When CsSrRu4As4 (P4/mmm) is calculated with r2SCAN+rVV10, the average volume per atom is 21.7 A^3/atom.
When GdH<sub>2</sub>LiN<sub>2</sub> (R-3m) is calculated with r2SCAN+rVV10, the average volume per atom is 9.7 A^3/atom.
We ran r2SCAN+rVV10 on P<sub>2</sub>Se<sub>6</sub>Sr<sub>2</sub> (P2<sub>1</sub>/c) and found that its theoretical density is 4.43 g/cc, its signed distance to the hull of all other phases (positive above) is -154 meV/atom and its E<sub>coh</sub> per atom is 3.86 eV/atom.
When ZrAs2O6 (R-3) is calculated with r2SCAN meta-GGA, the net spin moment is 0.00 μ_B/atom.
We ran BEEF-vdW against the same mixture on Be<sub>2</sub>N<sub>3</sub>V (Cmc2<sub>1</sub>) (compare: mixture) and found that its BEEF-vdW energy relative to the mixture of competing phases is 63 meV/atom.
When Fe<sub>3</sub>Sb<sub>4</sub>U<sub>3</sub> (I-43d) is calculated with GGA-PBE, the E<sub>f</sub> is -0.28 eV/atom.
When LiNa<sub>5</sub>Sb<sub>2</sub> (P-4m2) is calculated with r2SCAN meta-GGA, the E<sub>f</sub> is -0.57 eV/atom.
We ran r2SCAN meta-GGA on MnCrO(AsO4) (C2/c) and found that its theoretical density is 4.59 g/cc, its signed distance to the hull of all other phases (positive above) is 62 meV/atom and its E<sub>coh</sub> per atom is 4.82 eV/atom.
We ran GGA-PBE on B<sub>4</sub>Cr<sub>5</sub>Ru (P4/m) and found that its theoretical density is 7.28 g/cc, its signed distance to the hull of all other phases (positive above) is 57 meV/atom, its E<sub>coh</sub> per atom is 5.62 eV/atom and its Fermi-level density of states is 0.76 per eV per atom.
When CeCoHSi (P4/nmm) is calculated with r2SCAN meta-GGA, the theoretical density is 6.53 g/cc, the signed distance to the hull of all other phases (positive above) is 4 meV/atom, the E<sub>coh</sub> per atom is 4.61 eV/atom and the Fermi-level density of states is 0.68 per eV per atom.
When Ag<sub>2</sub>KPS<sub>4</sub> (I-42m) is calculated with DD-r2SCANH with spin-orbit coupling, the E<sub>g</sub>^dir − E<sub>g</sub> (DD-r2SCANH) is 0.32 eV.
When Li<sub>4</sub>O<sub>8</sub>Pd<sub>3</sub> (R-3m) is calculated with r2SCAN meta-GGA, the E<sub>f</sub> is -1.12 eV/atom.
When BiCs<sub>2</sub>F<sub>6</sub>Rb (Fm-3m) is calculated with GGA-PBE, the E<sub>f</sub> is -2.64 eV/atom.
When Na<sub>2</sub>O<sub>3</sub>Pt (C2/c) is calculated with GGA-PBE, the E<sub>f</sub> is -1.01 eV/atom.
When Cl<sub>2</sub>CuFH (Pnma) is calculated with GGA-PBEsol, the net spin moment is 0.00 μ_B/atom.
We ran GGA-PBE on europium orthosilicate (Eu<sub>2</sub>SiO<sub>4</sub>) (P2<sub>1</sub>) and found that its E<sub>f</sub> is -2.88 eV/atom.
When Cl<sub>6</sub>ErY (P-3) is calculated with r2SCAN meta-GGA, the theoretical density is 3.99 g/cc and the signed distance to the hull of all other phases (positive above) is 35 meV/atom.
When uranium nitride bromide (UNBr) (Pmmn) is calculated with r2SCAN+rVV10, the average volume per atom is 24.7 A^3/atom. In experiments on UNBr (P4/nmm), the volume is 20.61 Å³/atom (diffraction).
We ran r2SCAN+rVV10 on Br<sub>2</sub>CLa<sub>2</sub> (P-3m1) and found that its E<sub>f</sub> is -1.39 eV/atom.
When FI<sub>2</sub>NY<sub>2</sub> (Pccm) is calculated with r2SCAN+D4, the net spin moment is 0.00 μ_B/atom.
We ran r2SCAN meta-GGA on CoCuLaO<sub>5</sub>Sr (Pmm2) and found that its theoretical density is 6.29 g/cc and its E<sub>coh</sub> per atom is 5.42 eV/atom.
We ran r2SCAN meta-GGA on beta-MoO3 (P21/c) and found that its average volume per atom is 13.6 A^3/atom. When MoO3 (Pnma) is measured, the volume is 12.69 Å³/atom (diffraction).
When sodium barium orthovanadate (NaBaVO<sub>4</sub>) (P-1) is calculated with r2SCAN+U, the net spin moment is 0.00 μ_B/atom.
When CuF<sub>7</sub>FeRb (P2<sub>1</sub>) is calculated with r2SCAN+U, the average volume per atom is 13.9 A^3/atom.